Relaxed structures from a DFT study of H on Te's site in CdTe (F-43m)

They can include metastable forms and reference structures, such as a clean host or a free molecule. Learned potentials proposed many of the starting structures, and made any amorphous part.

A periodic cell (Cd64HTe63, charge +1), relaxed in r2SCAN+rVV10:
128
Lattice="-13.0339 0 13.0339 0 13.0339 13.0339 -13.0339 13.0339 0" pbc="T T T"
Cd -6.522 3.272 3.257
Cd -9.766 6.515 3.258
Cd -0.363 3.639 3.639
Cd -9.396 12.666 3.648
Te -4.877 4.891 4.883
Te -8.144 8.159 4.882
Te -11.453 11.362 4.927
Te -14.693 14.61 4.92
Cd -6.51 6.527 6.511
Cd -9.775 9.73 6.568
Cd -13.008 13.054 6.585
Cd -16.327 16.292 6.557
Cd -9.785 16.276 6.588
Te -8.147 4.888 8.126
Te -4.88 8.151 8.142
Te -14.669 11.398 8.137
Te -8.131 11.399 8.148
Te -14.663 17.936 8.145
Te -11.41 8.106 8.177
Te -17.952 14.661 8.169
Te -11.399 14.665 8.203
Cd -6.549 3.282 9.796
Cd -9.754 6.478 9.804
Cd -3.262 6.533 9.791
Cd -13.034 9.775 9.769
Cd -6.499 9.766 9.791
Cd -16.294 13.033 9.767
Cd -9.748 13.012 9.802
Cd -13.055 16.318 9.8
Te -11.434 4.841 11.395
Te -14.673 8.142 11.382
Te -8.146 8.137 11.412
Te -17.927 11.395 11.382
Te -11.408 11.397 11.401
Te -4.864 11.416 11.404
Te -21.221 14.632 11.381
Te -14.667 14.654 11.399
Te -8.132 14.677 11.394
Te -17.926 17.919 11.411
Te -11.388 17.932 11.394
Te -14.641 21.201 11.399
Cd -12.673 0.351 12.992
Cd -10.116 2.907 12.987
Cd -12.998 6.552 12.989
Cd -16.285 9.784 13.013
Cd -9.771 9.782 13.028
Cd -13.028 13.036 13.029
Cd -6.513 13.041 13.018
Cd -19.519 13.071 12.987
Cd -16.283 16.291 13.026
Cd -9.771 16.294 13.027
Cd -3.286 16.263 12.992
Cd -13.027 19.549 13.018
Cd -9.808 22.782 12.99
Cd -16.191 22.901 13.044
Cd -19.621 19.477 13.055
H -24.427 14.657 13.684
Te -21.379 17.718 14.515
Te -14.446 24.652 14.523
Te -14.679 4.913 14.597
Te -17.92 8.153 14.639
Te -21.161 11.395 14.594
Te -14.665 11.404 14.648
Te -8.137 11.41 14.647
Te -14.658 17.927 14.648
Te -17.906 21.189 14.583
Te -11.409 8.154 14.654
Te -17.915 14.658 14.652
Te -11.4 14.666 14.651
Te -4.893 14.675 14.655
Te -8.141 17.93 14.651
Te -11.395 21.176 14.653
Cd -9.73 6.486 16.178
Cd -6.483 9.771 16.245
Cd -3.219 13.004 16.183
Cd -19.581 16.336 16.182
Cd -13.066 22.845 16.187
Cd -16.306 6.54 16.28
Cd -19.538 9.768 16.277
Cd -13.039 9.786 16.286
Cd -16.286 13.029 16.286
Cd -9.765 13.039 16.271
Cd -13.028 16.3 16.273
Cd -16.297 19.578 16.251
Te -17.95 17.928 17.847
Te -21.169 21.151 17.839
Te -14.654 8.142 17.915
Te -17.928 11.41 17.913
Te -11.4 11.411 17.897
Te -14.656 14.664 17.897
Te -8.146 14.67 17.908
Te -11.399 17.923 17.909
Te -14.653 21.221 17.861
Te -17.878 24.45 17.858
Te -21.127 14.722 17.959
Te -24.369 17.967 17.955
Cd -9.763 9.748 19.469
Cd -16.291 9.778 19.542
Cd -13.017 13.05 19.528
Cd -6.477 13.047 19.492
Cd -16.318 16.297 19.48
Cd -9.782 16.287 19.54
Cd -19.544 19.559 19.505
Cd -13.025 19.587 19.495
Cd -16.287 22.816 19.516
Cd -19.496 13.043 19.601
Cd -26.051 19.6 19.593
Te -14.694 17.958 21.089
Te -17.922 21.188 21.137
Te -21.143 24.41 21.081
Te -14.649 11.416 21.153
Te -17.868 14.681 21.201
Te -11.406 14.669 21.171
Te -21.158 17.941 21.166
Te -24.41 21.227 21.19
Cd -9.728 12.989 22.707
Cd -13.081 16.346 22.719
Cd -13.032 9.82 22.812
Cd -16.24 13.025 22.827
Cd -19.537 16.303 22.797
Cd -22.797 19.56 22.798
Cd -16.294 19.559 22.766
Cd -19.551 22.815 22.767
Te -14.608 14.699 24.43
Te -17.91 17.94 24.418
Te -21.164 21.193 24.418
Te -24.401 24.489 24.421
Cd -19.553 19.551 26.052

A periodic cell (Cd64HTe63, charge -1), relaxed in r2SCAN+rVV10:
128
Lattice="-13.0339 0 13.0339 0 13.0339 13.0339 -13.0339 13.0339 0" pbc="T T T"
Cd -9.772 6.539 3.239
Cd -3.255 6.492 3.249
Cd -12.999 9.898 3.218
Te -11.273 11.622 4.674
Te -14.666 14.701 4.824
Te -4.912 4.9 4.902
Te -8.152 8.168 4.887
Cd -9.814 9.888 6.412
Cd -13.009 13.072 6.394
Cd -9.777 3.247 6.528
Cd -3.255 3.242 6.491
Cd -6.547 6.528 6.538
Cd -12.989 6.559 6.538
Cd -16.279 9.788 6.5
Te -4.877 8.142 8.148
Te -14.584 11.409 8.079
Te -8.145 11.406 8.13
Te -17.919 14.652 8.148
Te -11.392 14.664 8.102
Te -14.641 17.909 8.114
Te -8.157 4.878 8.175
Te -11.304 8.149 8.153
Cd -13 9.757 9.738
Cd -16.227 13.022 9.719
Cd -16.278 6.513 9.77
Cd -19.544 9.777 9.768
Cd -6.535 9.759 9.77
Cd -3.232 13.029 9.803
Cd -9.773 13.052 9.754
Cd -19.541 16.288 9.795
Cd -13.009 16.286 9.75
Cd -16.238 19.562 9.757
Cd -12.996 3.24 9.882
Cd -9.821 6.4 9.895
Te -14.584 8.094 11.389
Te -8.15 8.118 11.412
Te -17.83 11.365 11.36
Te -11.387 11.399 11.389
Te -4.901 11.392 11.398
Te -21.149 14.606 11.398
Te -14.641 14.662 11.392
Te -8.138 14.665 11.395
Te -17.883 17.928 11.393
Te -11.393 17.933 11.385
Te -14.634 21.206 11.401
Te -11.273 4.654 11.638
Cd -13.005 6.408 13.045
Cd -16.223 9.726 13.014
Cd -9.775 9.762 13.041
Cd -19.474 12.984 12.982
Cd -13.012 13.029 13.023
Cd -6.492 13.053 13.043
Cd -16.273 16.286 13.036
Cd -9.767 16.306 13.018
Cd -19.523 19.543 13.035
Cd -13.009 19.571 13.032
Cd -16.259 22.843 13.044
Cd -22.669 15.942 13.385
Cd -12.996 0.717 13.699
Te -17.906 8.141 14.643
Te -21.115 11.365 14.608
Te -14.642 24.515 14.621
Te -14.677 4.847 14.675
Te -11.392 8.106 14.656
Te -14.639 11.395 14.658
Te -8.139 11.403 14.656
H -22.955 14.641 14.719
Te -17.909 14.658 14.66
Te -11.386 14.663 14.658
Te -4.851 14.667 14.658
Te -21.128 17.923 14.707
Te -14.637 17.927 14.659
Te -8.139 17.929 14.659
Te -17.896 21.184 14.667
Te -11.392 21.218 14.654
Cd -26.014 15.702 15.657
Cd -22.589 13.306 16.023
Cd -19.516 9.767 16.301
Cd -13.01 9.75 16.282
Cd -16.271 13.035 16.287
Cd -9.768 13.023 16.301
Cd -19.463 16.34 16.339
Cd -13.008 16.299 16.295
Cd -6.492 16.283 16.273
Cd -22.88 19.45 16.338
Cd -16.214 19.605 16.303
Cd -19.584 22.767 16.292
Cd -16.298 26.016 16.335
Te -24.6 17.648 17.645
Te -14.633 8.109 17.912
Te -17.871 11.384 17.934
Te -11.396 11.39 17.928
Te -14.635 14.661 17.925
Te -8.14 14.668 17.919
Te -11.386 17.936 17.925
Te -21.226 21.13 17.918
Te -14.576 21.248 17.917
Te -17.982 24.414 17.943
Te -21.093 14.704 17.961
Te -17.82 17.962 17.957
Cd -22.88 16.341 19.443
Cd -25.993 19.408 19.416
Cd -19.538 19.552 19.544
Cd -16.23 9.746 19.569
Cd -19.495 13.018 19.571
Cd -13.012 13.034 19.57
Cd -16.209 16.311 19.597
Cd -22.826 22.767 19.576
Cd -19.593 26.059 19.588
Te -21.227 17.925 21.121
Te -14.628 11.397 21.207
Te -17.881 14.677 21.191
Te -11.394 14.66 21.21
Te -14.572 17.934 21.229
Te -24.521 21.17 21.168
Te -17.903 21.185 21.171
Te -21.233 24.429 21.218
Cd -19.584 16.302 22.757
Cd -22.822 19.582 22.762
Cd -25.975 22.933 22.938
Cd -22.894 25.997 22.9
Te -17.984 17.958 24.396
Te -21.234 21.229 24.422
Te -14.657 14.64 24.483
Te -24.619 24.711 24.704
Cd -16.305 16.347 25.999
Cd -19.593 19.597 26.046
Cd -22.896 22.912 25.993

A periodic cell (Cd64HTe63, atomic moments summing to 0.5 μB), relaxed in r2SCAN+rVV10:
128
Lattice="-13.0339 0 13.0339 0 13.0339 13.0339 -13.0339 13.0339 0" pbc="T T T"
Cd -6.526 3.268 3.27
Cd -9.774 6.528 3.252
Cd -6.543 9.801 3.261
Cd -12.952 9.901 3.251
Cd -0.347 3.59 3.614
Te -11.231 11.609 4.702
Te -4.884 4.888 4.898
Te -8.149 8.155 4.892
Te -14.7 14.602 4.944
Cd -9.801 9.851 6.449
Cd -6.534 6.51 6.534
Cd -12.999 6.563 6.5
Cd -16.253 9.784 6.498
Cd -3.256 9.753 6.506
Cd -19.521 13.029 6.494
Cd -12.913 12.984 6.481
Cd -6.495 13.011 6.537
Cd -13.013 19.556 6.541
Cd -16.342 16.272 6.576
Cd -9.733 16.262 6.568
Te -14.602 11.41 8.115
Te -8.163 4.875 8.168
Te -11.337 8.141 8.15
Te -4.887 8.137 8.151
Te -8.142 11.393 8.153
Te -17.973 14.657 8.208
Te -11.397 14.663 8.169
Te -14.664 17.918 8.152
Cd -16.246 13.033 9.747
Cd -12.966 3.332 9.829
Cd -16.255 6.52 9.759
Cd -6.533 9.738 9.796
Cd -19.521 9.781 9.765
Cd -13.001 9.754 9.759
Cd -0.011 9.788 9.79
Cd -22.767 13.007 9.763
Cd -9.756 13.027 9.788
Cd -3.274 13.006 9.752
Cd -13.033 16.299 9.792
Cd -16.304 19.54 9.797
Cd -9.836 6.403 9.876
Cd -19.64 16.276 9.866
Te -14.6 8.108 11.409
Te -8.164 8.1 11.421
Te -17.849 11.378 11.382
Te -11.394 11.399 11.408
Te -4.889 11.391 11.405
Te -14.654 14.662 11.414
Te -8.133 14.675 11.402
Te -17.934 17.901 11.425
Te -11.393 17.932 11.407
Te -14.661 21.179 11.415
Te -21.26 14.624 11.511
Te -11.242 4.64 11.616
Cd -12.894 0.23 12.966
Cd -19.547 6.528 13.029
Cd -12.9 6.45 12.955
Cd -16.238 9.742 13.033
Cd -22.798 9.799 13.029
Cd -9.768 9.764 13.04
Cd -19.498 12.994 12.989
Cd -13.019 13.028 13.036
Cd -6.519 13.026 13.026
Cd -9.768 16.293 13.035
Cd -3.289 16.253 13.001
Cd -13.016 19.561 13.044
Cd -16.292 16.277 13.053
Cd -19.623 19.459 13.078
Cd -16.237 22.857 13.059
Cd -23.072 15.526 13.593
H -24.776 14.537 13.705
Te -14.671 4.902 14.595
Te -21.179 11.447 14.647
Te -21.303 17.724 14.601
Te -17.918 21.169 14.619
Te -14.529 24.56 14.576
Te -11.402 8.134 14.665
Te -17.927 8.169 14.662
Te -14.651 11.405 14.669
Te -8.138 11.4 14.665
Te -17.934 14.662 14.671
Te -11.395 14.665 14.664
Te -4.904 14.667 14.664
Te -14.65 17.925 14.658
Te -8.14 17.932 14.659
Te -11.394 21.207 14.663
Cd -22.715 13.46 15.984
Cd -3.235 13.009 16.213
Cd -22.739 19.521 16.204
Cd -16.308 6.519 16.272
Cd -13.027 9.77 16.297
Cd -16.29 13.044 16.286
Cd -9.768 13.03 16.291
Cd -13.023 16.299 16.293
Cd -19.519 16.369 16.303
Cd -16.243 19.609 16.274
Cd -19.522 22.795 16.275
Te -14.654 8.121 17.915
Te -17.91 11.401 17.918
Te -11.398 11.404 17.923
Te -14.647 14.66 17.918
Te -8.144 14.661 17.926
Te -24.364 17.937 17.944
Te -11.39 17.924 17.92
Te -17.852 17.965 17.918
Te -21.164 21.156 17.889
Te -14.587 21.254 17.877
Te -17.884 24.442 17.889
Te -21.104 14.713 17.957
Cd -19.516 19.561 19.538
Cd -22.792 22.79 19.524
Cd -13.015 13.044 19.561
Cd -16.247 16.307 19.557
Cd -9.785 16.276 19.563
Te -21.152 24.422 21.147
Te -14.661 11.396 21.161
Te -17.906 14.682 21.17
Te -11.401 14.661 21.208
Te -14.601 17.944 21.175
Te -21.157 17.952 21.183
Te -24.429 21.199 21.191
Te -17.882 21.193 21.165
Cd -19.535 16.305 22.806
Cd -22.796 19.564 22.818
Te -14.691 14.693 24.366
Te -17.91 17.946 24.429
Te -21.166 21.205 24.435
Te -24.437 24.458 24.438

A periodic cell (Cd27HTe26, charge +1), relaxed in r2SCAN+rVV10 with forces of up to 0.18 eV/Å left:
54
Lattice="9.7754 0 -9.7754 0 9.7754 -9.7754 9.7754 9.7754 0" pbc="T T T"
Cd 12.694 12.741 -19.289
H 11.611 11.714 -18.321
Te 14.548 14.577 -18.024
Te 17.891 17.902 -17.894
Cd 16.281 13.137 -16.363
Te 11.468 14.695 -14.65
Te 17.915 14.682 -14.672
Te 14.649 17.917 -14.674
Te 11.366 8.13 -14.63
Te 8.099 11.376 -14.621
Te 14.693 11.505 -14.636
Cd 9.845 3.371 -13.042
Cd 13.055 6.512 -12.99
Cd 6.531 6.559 -13.05
Cd 9.782 9.81 -12.98
Cd 16.324 9.839 -13.019
Cd 13.011 13.052 -12.959
Te 8.141 8.155 -11.399
Te 14.68 8.185 -11.411
Te 11.394 11.415 -11.366
Te 17.933 11.516 -11.41
Te 8.154 14.694 -11.413
Te 14.675 14.697 -11.406
Te 11.475 17.938 -11.411
Te 11.486 4.854 -11.335
Te 4.809 11.486 -11.33
Cd 16.231 6.488 -9.771
Cd 9.844 6.56 -9.827
Cd 13.028 9.776 -9.763
Cd 6.531 9.866 -9.828
Cd 9.733 13.054 -9.767
Cd 6.46 3.28 -9.741
Cd 13.012 16.258 -9.742
Te 8.161 4.917 -8.207
Te 4.907 8.157 -8.209
Te 11.391 8.167 -8.13
Te 8.131 11.418 -8.129
Te 14.633 11.416 -8.136
Te 11.402 14.631 -8.139
Cd 13.081 6.532 -6.593
Cd 3.262 3.279 -6.471
Cd 6.546 6.554 -6.547
Cd 9.774 9.817 -6.506
Cd 16.244 9.798 -6.526
Cd 9.795 16.273 -6.535
Cd 9.49 3.557 -6.215
Cd 3.6 9.488 -6.178
Te 4.909 4.924 -4.903
Te 8.147 8.168 -4.88
Te 11.396 11.42 -4.871
Cd 3.322 0.08 -3.274
Cd 9.799 6.561 -3.257
Cd 6.461 3.298 -3.2
Cd 9.5 9.536 -0.283

A periodic cell (Cd27HTe26, charge +1), relaxed in r2SCAN+rVV10 with forces of up to 0.39 eV/Å left:
54
Lattice="9.7754 0 -9.7754 0 9.7754 -9.7754 9.7754 9.7754 0" pbc="T T T"
Cd 10.15 10.18 -19.299
H 11.219 11.259 -18.462
Te 18.041 18.066 -18.042
Te 14.654 14.666 -17.931
Te 11.318 8.13 -14.684
Te 8.117 11.342 -14.678
Te 17.913 14.682 -14.7
Te 14.675 17.923 -14.695
Te 14.693 11.456 -14.635
Te 11.44 14.685 -14.643
Cd 16.283 16.301 -13.063
Cd 12.982 6.497 -13.043
Cd 9.784 9.812 -12.988
Cd 13.017 13.036 -12.982
Te 11.296 4.858 -11.435
Te 8.125 8.141 -11.425
Te 14.63 8.114 -11.427
Te 4.84 11.331 -11.418
Te 11.397 11.407 -11.372
Te 8.107 14.645 -11.426
Te 14.664 14.677 -11.416
Te 11.323 18.001 -11.355
Te 17.978 11.329 -11.348
Cd 12.945 16.285 -9.852
Cd 9.772 6.579 -9.771
Cd 16.35 6.598 -9.768
Cd 6.552 9.804 -9.772
Cd 13.048 9.778 -9.773
Cd 16.258 12.968 -9.849
Cd 9.753 13.071 -9.777
Te 8.111 4.864 -8.237
Te 4.851 8.128 -8.235
Te 11.396 14.66 -8.153
Te 11.39 8.161 -8.147
Te 8.155 11.399 -8.148
Te 14.643 11.411 -8.147
Cd 6.483 6.506 -6.576
Cd 16.292 9.741 -6.609
Cd 6.541 13.051 -6.551
Cd 9.703 16.316 -6.621
Cd 3.243 3.275 -6.513
Cd 13.032 6.562 -6.542
Cd 9.761 9.781 -6.494
Cd 9.489 3.555 -6.245
Cd 3.552 9.499 -6.227
Te 4.882 4.883 -4.89
Te 8.107 8.107 -4.923
Te 11.394 11.404 -4.895
Cd 6.479 3.226 -3.256
Cd 12.974 9.719 -3.302
Cd 9.68 12.979 -3.301
Cd 9.752 6.569 -3.217
Cd 6.553 9.756 -3.219
Cd 3.378 3.418 -0.204

A periodic cell (Cd27HTe26, charge -1), relaxed in r2SCAN+rVV10 with forces of up to 0.22 eV/Å left:
54
Lattice="9.7754 0 -9.7754 0 9.7754 -9.7754 9.7754 9.7754 0" pbc="T T T"
H 11.263 10.358 -18.485
Te 17.944 17.951 -17.935
Te 14.696 14.694 -17.833
Cd 11.985 10.724 -16.62
Cd 6.601 9.834 -16.261
Cd 9.76 6.557 -16.243
Cd 10.268 12.819 -16.214
Cd 16.237 12.93 -16.173
Te 11.38 8.344 -14.81
Te 14.483 11.246 -14.797
Te 8.182 11.49 -14.629
Te 17.915 14.627 -14.645
Te 14.765 17.942 -14.624
Te 11.489 14.751 -14.541
Cd 12.982 6.699 -13.182
Cd 16.261 9.89 -13.084
Cd 13.171 13.02 -13.051
Cd 6.557 6.494 -12.955
Cd 9.75 9.78 -13.003
Cd 13.018 19.519 -13.044
Te 11.368 4.98 -11.488
Te 11.47 17.784 -11.471
Te 14.648 8.182 -11.434
Te 4.874 11.358 -11.36
Te 11.409 11.449 -11.412
Te 8.083 14.667 -11.389
Te 8.16 8.137 -11.313
Te 18.021 11.295 -11.339
Te 14.767 14.591 -11.311
Cd 16.276 6.594 -9.76
Cd 13.059 9.852 -9.781
Cd 9.787 13.091 -9.766
Cd 6.715 3.265 -9.69
Cd 9.766 6.495 -9.656
Cd 3.41 6.571 -9.718
Cd 0.234 9.703 -9.75
Cd 6.478 9.701 -9.634
Te 11.444 8.183 -8.136
Te 8.146 11.433 -8.138
Te 14.715 11.428 -8.129
Te 11.412 14.719 -8.145
Te 4.734 8.297 -7.976
Te 8.365 4.747 -7.95
Cd 6.517 6.554 -6.657
Cd 3.279 3.314 -6.54
Cd 9.769 9.798 -6.505
Cd 13.045 6.602 -6.442
Te 4.885 4.952 -4.905
Te 8.104 8.157 -4.914
Te 11.441 11.414 -4.901
Cd 6.458 3.269 -3.269
Cd 9.693 6.531 -3.272
Cd 9.759 12.974 -3.242
Cd 3.527 3.622 -0.275

A periodic cell (Cd27HTe26, atomic moments summing to 0.5 μB), relaxed in r2SCAN+rVV10 with forces of up to 0.15 eV/Å left:
54
Lattice="9.7754 0 -9.7754 0 9.7754 -9.7754 9.7754 9.7754 0" pbc="T T T"
Cd 10.107 9.989 -19.196
H 11.356 10.577 -17.943
Te 17.979 17.993 -17.899
Te 14.705 14.712 -17.849
Cd 12.623 10.036 -16.661
Cd 9.719 6.527 -16.229
Cd 16.231 12.95 -16.211
Te 14.504 11.249 -14.806
Te 11.385 8.229 -14.731
Te 8.12 11.379 -14.626
Te 17.885 14.607 -14.637
Te 11.462 14.709 -14.588
Te 14.666 17.929 -14.622
Cd 13.014 6.645 -13.083
Cd 13.099 12.94 -13.07
Cd 6.512 6.493 -13.006
Cd 9.804 9.77 -12.989
Cd 16.285 9.912 -13.028
Cd 19.479 12.971 -12.979
Te 11.341 4.953 -11.459
Te 8.115 8.158 -11.388
Te 14.669 8.186 -11.404
Te 4.877 11.378 -11.395
Te 11.386 11.439 -11.381
Te 14.673 14.592 -11.408
Te 8.129 14.707 -11.393
Te 18.05 11.273 -11.262
Te 11.398 17.98 -11.316
Cd 3.308 6.523 -9.808
Cd 13.045 9.823 -9.775
Cd 16.335 12.954 -9.815
Cd 9.777 13.109 -9.751
Cd 9.789 6.596 -9.745
Cd 16.33 6.626 -9.74
Cd 6.515 9.778 -9.699
Te 8.095 4.932 -8.185
Te 4.787 8.223 -8.122
Te 11.399 8.204 -8.125
Te 8.145 11.441 -8.137
Te 14.647 11.44 -8.118
Te 11.397 14.727 -8.129
Cd 3.246 3.335 -6.504
Cd 6.462 6.625 -6.53
Cd 13.018 6.592 -6.508
Cd 9.748 9.822 -6.479
Cd 16.259 9.773 -6.533
Cd 9.459 3.632 -6.173
Te 4.888 4.935 -4.868
Te 8.125 8.176 -4.864
Te 11.402 11.444 -4.88
Cd 12.97 9.774 -3.258
Cd 6.499 3.293 -3.231
Cd 9.785 6.619 -3.197
Cd 3.557 3.645 -0.302

A periodic cell (Cd27HTe26, atomic moments summing to 0.4 μB), relaxed in r2SCAN+rVV10 with forces of up to 0.18 eV/Å left:
54
Lattice="9.7754 0 -9.7754 0 9.7754 -9.7754 9.7754 9.7754 0" pbc="T T T"
Te 14.681 14.651 -17.897
Te 17.97 17.981 -17.939
H 11.622 11.296 -16.953
Cd 10.063 12.418 -16.667
Cd 12.94 16.234 -16.255
Cd 19.543 16.304 -16.308
Cd 16.241 19.495 -16.276
Cd 12.832 10.02 -16.23
Te 11.278 14.459 -14.826
Te 11.379 8.144 -14.661
Te 8.21 11.321 -14.742
Te 17.904 14.688 -14.665
Te 14.673 11.414 -14.631
Te 14.598 17.864 -14.648
Cd 6.626 13.025 -13.131
Cd 13.02 13.113 -13.06
Cd 9.857 16.262 -13.087
Cd 6.484 6.514 -12.999
Cd 9.723 9.716 -12.97
Te 11.35 4.891 -11.473
Te 4.942 11.342 -11.496
Te 17.861 11.404 -11.462
Te 14.682 8.102 -11.407
Te 11.415 11.383 -11.443
Te 8.174 14.652 -11.431
Te 8.103 8.087 -11.312
Te 14.605 14.697 -11.347
Te 11.256 18.029 -11.32
Cd 6.548 3.313 -9.783
Cd 3.211 6.647 -9.775
Cd 13.058 9.793 -9.8
Cd 9.819 13.037 -9.798
Cd 6.591 16.319 -9.76
Cd 9.739 6.45 -9.689
Cd 6.477 9.758 -9.691
Cd 9.842 0.432 -9.523
Te 11.423 8.125 -8.179
Te 8.168 11.402 -8.165
Te 14.694 11.392 -8.166
Te 11.413 14.675 -8.16
Te 8.273 4.696 -8.047
Te 4.759 8.248 -8.04
Cd 6.541 6.496 -6.599
Cd 13.06 13.045 -6.56
Cd 9.788 9.757 -6.541
Cd 6.548 13 -6.497
Te 4.916 4.871 -4.915
Te 8.166 8.09 -4.932
Te 11.417 11.401 -4.933
Cd 3.285 6.54 -3.309
Cd 6.526 9.724 -3.301
Cd 12.939 9.732 -3.252
Cd 9.738 12.989 -3.316
Cd 3.577 3.55 -0.364

A periodic cell (Cd27HTe26, charge +1), relaxed in HSE06 with forces of up to 0.12 eV/Å left:
54
Lattice="9.7754 0 -9.7754 0 9.7754 -9.7754 9.7754 9.7754 0" pbc="T T T"
Cd 16.31 16.292 -19.498
H 11.424 11.371 -18.92
Te 14.502 14.481 -18.086
Te 18.083 18.06 -18.053
Te 17.891 14.678 -14.78
Te 14.71 17.863 -14.793
Te 11.378 8.068 -14.6
Te 8.107 11.358 -14.609
Te 14.743 11.441 -14.575
Te 11.464 14.712 -14.585
Cd 19.5 13.084 -13.122
Cd 16.305 16.291 -13.094
Cd 13.105 19.484 -13.144
Cd 9.806 9.79 -12.98
Cd 6.472 13.049 -12.97
Cd 13.026 13.012 -12.957
Te 11.356 4.826 -11.399
Te 8.14 8.117 -11.43
Te 14.674 8.128 -11.37
Te 4.858 11.332 -11.423
Te 11.412 11.385 -11.356
Te 17.975 11.45 -11.386
Te 8.152 14.654 -11.381
Te 14.692 14.672 -11.415
Te 11.479 17.949 -11.408
Cd 9.804 6.55 -9.793
Cd 6.563 9.795 -9.799
Cd 9.768 13.032 -9.751
Cd 16.261 13.008 -9.779
Cd 13.015 16.247 -9.784
Cd 13.046 9.757 -9.739
Te 8.129 4.897 -8.181
Te 4.887 8.138 -8.187
Te 11.398 8.131 -8.131
Te 8.15 11.379 -8.136
Te 14.658 11.401 -8.132
Te 11.417 14.637 -8.138
Cd 13.072 6.448 -6.624
Cd 16.354 9.755 -6.614
Cd 6.462 13.063 -6.62
Cd 9.761 16.333 -6.611
Cd 3.257 3.253 -6.482
Cd 6.51 6.532 -6.528
Cd 9.784 9.778 -6.492
Cd 9.415 3.647 -6.098
Cd 3.657 9.399 -6.069
Te 4.897 4.886 -4.881
Te 8.142 8.13 -4.881
Te 11.408 11.387 -4.874
Cd 3.282 6.454 -3.172
Cd 9.767 6.581 -3.184
Cd 6.593 9.753 -3.165
Cd 0.331 0.299 -0.052
Cd 2.952 2.917 -0.06

A periodic cell (Cd27HTe26, net moment 1 μB), relaxed in HSE06 with forces of up to 0.10 eV/Å left:
54
Lattice="9.7754 0 -9.7754 0 9.7754 -9.7754 9.7754 9.7754 0" pbc="T T T"
Cd 16.28 16.278 -19.497
Cd 12.768 12.327 -19.044
H 11.117 11.247 -18.872
Te 14.546 14.495 -18.003
Te 18.012 18.01 -17.995
Cd 13.136 10.107 -16.47
Cd 13.1 16.269 -16.369
Cd 9.841 6.642 -16.289
Cd 16.316 13.144 -16.285
Te 11.552 8.267 -14.748
Te 18.01 14.72 -14.683
Te 14.699 17.899 -14.709
Te 8.089 11.367 -14.578
Te 14.747 11.474 -14.611
Te 11.464 14.689 -14.619
Cd 6.568 6.54 -13.059
Cd 13.074 19.535 -13.062
Cd 9.832 3.347 -12.976
Cd 12.977 6.474 -12.979
Cd 9.875 9.752 -13.049
Cd 13.07 13.025 -12.975
Cd 9.771 16.322 -12.997
Cd 6.416 13.03 -12.924
Te 17.89 11.433 -11.467
Te 8.238 8.108 -11.421
Te 14.65 8.112 -11.382
Te 11.41 11.413 -11.375
Te 8.136 14.653 -11.387
Te 14.689 14.707 -11.408
Te 11.413 17.943 -11.408
Te 4.821 11.343 -11.303
Te 11.558 4.694 -11.224
Cd 9.89 0.218 -9.838
Cd 3.258 6.541 -9.782
Cd 9.895 6.462 -9.825
Cd 6.597 9.749 -9.811
Cd 13.033 9.769 -9.759
Cd 16.263 13.008 -9.804
Cd 9.771 13.048 -9.737
Te 8.114 4.906 -8.192
Te 4.883 8.187 -8.18
Te 11.4 8.136 -8.128
Te 8.137 11.408 -8.127
Te 14.649 11.411 -8.139
Te 11.413 14.684 -8.142
Cd 16.317 9.774 -6.575
Cd 3.232 3.267 -6.5
Cd 6.457 6.543 -6.527
Cd 9.777 9.803 -6.503
Cd 9.415 3.611 -6.138
Te 4.873 4.876 -4.87
Te 8.144 8.114 -4.905
Te 11.402 11.402 -4.86
Cd 6.514 9.719 -3.251

A periodic cell (Cd27HTe26, charge -1), relaxed in HSE06:
54
Lattice="9.7754 0 -9.7754 0 9.7754 -9.7754 9.7754 9.7754 0" pbc="T T T"
Te 14.694 14.664 -17.868
Te 17.91 17.999 -17.92
H 12.845 11.407 -17.756
Cd 9.808 6.652 -16.298
Cd 12.917 16.198 -16.261
Cd 16.378 13.109 -16.223
Cd 16.208 19.502 -16.246
Te 11.172 14.449 -14.896
Te 11.545 8.315 -14.802
Te 8.08 11.405 -14.689
Te 14.753 11.459 -14.596
Te 18.031 14.727 -14.618
Te 14.54 17.863 -14.649
Cd 12.918 13.096 -13.155
Cd 9.787 9.8 -13.131
Cd 16.266 16.305 -13.051
Cd 12.951 6.53 -13.012
Cd 16.324 9.754 -12.973
Cd 9.856 16.268 -13.048
Cd 12.903 19.464 -12.968
Cd 9.814 3.292 -12.922
Te 8.226 8.096 -11.464
Te 14.537 14.701 -11.479
Te 14.623 8.136 -11.388
Te 4.855 11.319 -11.397
Te 11.377 11.415 -11.434
Te 17.893 11.433 -11.37
Te 8.129 14.665 -11.413
Te 11.168 18.068 -11.28
Te 11.555 4.719 -11.209
Cd 16.205 13.113 -9.853
Cd 12.9 16.388 -9.884
Cd 9.796 6.431 -9.782
Cd 16.311 6.559 -9.757
Cd 6.576 9.709 -9.83
Cd 12.997 9.809 -9.764
Cd 9.755 13.044 -9.769
Cd 3.376 12.689 -9.404
Cd 9.674 0.824 -9.057
Te 8.072 4.889 -8.166
Te 4.894 8.096 -8.216
Te 8.118 11.393 -8.15
Te 11.377 14.694 -8.156
Te 11.374 8.129 -8.149
Te 14.641 11.418 -8.149
Cd 9.73 2.778 -7.063
Cd 3.502 10.047 -6.739
Cd 6.488 6.518 -6.49
Cd 9.755 9.785 -6.507
Cd 12.991 13.044 -6.528
Te 4.83 4.886 -4.863
Te 8.143 8.119 -4.872
Te 11.378 11.406 -4.866
Cd 6.475 3.255 -3.233
